Th5AsS4 (Immm, No. 71) by DFT-r2SCAN -> shear elastic modulus 42 GPa, elastic modulus 112 GPa
K2TeOF4 (Cmcm, No. 63) by r2SCAN+rVV10 -> magnetic moment 0.00 Bohr magnetons per atom
AcC2 (I4/mmm) by r2SCAN+rVV10 -> ΔEf -0.27 eV atom⁻¹
Al8In7Zn8BiO32 (C2/m, No. 12) by r2SCANh -> theoretical electronic band gap Eg with SOC included 2.83 eV, density 5.78 g/cm³, decomposition energy (negative if stable) 107 meV atom⁻¹
Ti3La4O12 (R-3, No. 148), ion: Cu, by: interstitial, directions: 1 by a search for hops corrected in HSE06 (with a learned potential, which alone relaxed some or all structures) -> copper interstitial migration energy along the most favorable pathway (HSE06) 1.818 eV
Fe4U3Ge4 (Immm, No. 71) by DFT-r2SCAN -> ΔEf -0.29 eV atom⁻¹
Nb5GaSn2 (I4/mcm), (101) surface by DFT-r2SCAN -> WF 4.08 eV
GaSc3O6 (R-3, No. 148) by r2SCAN+rVV10 -> ΔEf -3.46 eV atom⁻¹
BiK3Te3 (P2_13, No. 198) by DFT-r2SCAN -> volume per atom 40.6 A^3/atom; vs expt.: volume = 39.82 Å³/atom (diffraction)
ZnCuAgGeTe4 (I-4, No. 82) by r2SCAN+rVV10 -> density 6.00 g/cm³, decomposition energy (negative if stable) 3 meV atom⁻¹, cohesive energy (E_coh) 3.06 eV atom⁻¹
Mg2La2Sb3 (R-3m, No. 166) by r2SCAN+rVV10 -> shear elastic modulus 31 GPa, elastic modulus 79 GPa
CdHg2Te2S (Cmc2_1, No. 36), neutral Hg vacancy, Hg-rich conditions by r2SCAN+rVV10 -> formation energy E_f 1.61 eV
Rb2SHBr (P2_1/m, No. 11) by r2SCAN+rVV10 -> density 3.01 g/cm³, decomposition energy (negative if stable) 14 meV atom⁻¹, cohesive energy (E_coh) 3.05 eV atom⁻¹
AgBO2 (Cc) by an optimally tuned hybrid (PBE-based) -> tuned short-range Fock exchange fraction α 40.9 %, second central moment of the Wannier function used in the tuning procedure 0.74 Å²
In2BaP2 (P6_3/mmc, No. 194) by DFT-r2SCAN -> volume per atom 28.1 A^3/atom; vs expt.: In2BaP2 (P21/m): volume = 26.92 Å³/atom (90 K, diffraction)
Mg2TeO5 (C2/c) by G0W0 with the Bethe-Salpeter equation (from r2SCAN) -> lowest zero-momentum exciton energy EX (G0W0/BSE) 4.94 eV, theoretical exciton binding energy included in the optical gap 0.80 eV
CuCoZr4 (P4/mcc, No. 124) by DFT (LDA) -> volume per atom 17.5 A^3/atom
Hf28Sc7PN35 (R3, No. 146), spin-paired calculation by DFT-r2SCAN -> density 11.69 g/cm³, density of states at the Fermi energy 0.264 per eV per atom
SnCdCu2TeSe3 (Cm, No. 8) by r2SCAN+rVV10 -> density 5.88 g/cm³, decomposition energy (negative if stable) 21 meV atom⁻¹, cohesive energy (E_coh) 3.34 eV atom⁻¹
Cd2CsCl5 (Cmcm, No. 63) by r2SCAN+rVV10 -> density 4.03 g/cm³, decomposition energy (negative if stable) 44 meV atom⁻¹, cohesive energy (E_coh) 2.91 eV atom⁻¹
SnGaCa2N (P2_1/m, No. 11), (11-2) surface plane by DFT-r2SCAN -> surface formation energy 0.61 J/m2
Cr2W (I4/mmm, No. 139), (114) surface plane, spin-paired calculation by DFT-r2SCAN -> surface formation energy 3.56 J/m2
Ti2Sn (P-62m) by r2SCANh -> density 6.25 g/cm³, decomposition energy (negative if stable) 106 meV atom⁻¹
perovskite-type Rh3GdB by DFT-r2SCAN -> ΔEf -0.79 eV atom⁻¹
TaNb4C4 (I4/m) by DFT-PBEsol -> ΔEf -0.65 eV atom⁻¹
Zr5In2C3 (R-3m), (0001) surface by BEEF-vdW, on RPBE's structures -> ΔE_CO* (BEEF-vdW) -2.74 eV
IrZrSi (Pnma, No. 62) by DFT (LDA) -> volume per atom 15.5 A^3/atom
schneiderhöhnite (Fe4As5O13) by r2SCAN+U (remark: the magnetic order is undecided) -> maximum on-site magnetic moment 3.98 μB, saturation magnetization 0.15 T, energy by which FM order is favored over the best competing order -36 meV per magnetic atom
TaYN2 (Pnma, No. 62) by DFT-PBEsol -> magnetic moment 0.00 Bohr magnetons per atom
Mo5SrO8 (P2_1/c, No. 14), (011) surface plane by RPBE -> DFT-RPBE adsorption energy E_ads of H -0.04 eV
Y3Si6N11 (P4bm) by r2SCAN+rVV10 -> ΔEf -1.59 eV atom⁻¹
Mg2Li (I4/mmm, No. 139) by DFT-r2SCAN -> volume per atom 20.7 A^3/atom